Task: estimate the PBE result for tetragonal CuZnS2 (#115).
Answer: volume 19.0 Å3/atom

Task: estimate the MACE-MPA-0 (machine-learned potential) result for cubic HfTaReZn (#216).
Answer: volume 16.7 Å3/atom

Task: estimate the PET-OMat-S (machine-learned potential) result for CdMnTe2 (R3m) (remark: not the ground state).
Answer: volume 34.1 Å3/atom

Q: What does PBE give for tetragonal Sr3ZrTi2O9 (#123)?
A: The volume is 13.0 Å3/atom.

Q: What does rev-vdW-DF2 give for trigonal Pb2Sc2Se5 (#156) (P3m1 order with 43% unlike pairs)?
A: The volume is 26.9 Å3/atom.

Task: estimate the LDA result for tetragonal ScNbO4 (#115).
Answer: volume 10.1 Å3/atom

Task: estimate the LDA result for hexagonal InBN2 (#187).
Answer: volume 14.3 Å3/atom

Task: estimate the r2SCAN result for monoclinic CaCoSi2O6 (#15) (+2% uniaxial strain along [010]).
Answer: volume 11.1 Å3/atom
In the lab, unstrained CaCoSi2O6 (C2/c) shows a volume of 11.09 Å³/atom (diffraction).

Task: estimate the PET-OMat-S (machine-learned potential) result for tetragonal ScNbGe4 (#97).
Answer: volume 19.3 Å3/atom

Q: What does PET-OMat-S (machine-learned potential) give for tetragonal Fe2IrPd (#123)?
A: The volume is 13.5 Å3/atom.

Q: What does PBE+U give for monoclinic Li3Cr3TiO8 (#12)?
A: The volume is 9.9 Å3/atom.

Task: estimate the PET-OMAD-S (machine-learned potential) result for Zn2STe (P3m1).
Answer: volume 23.5 Å3/atom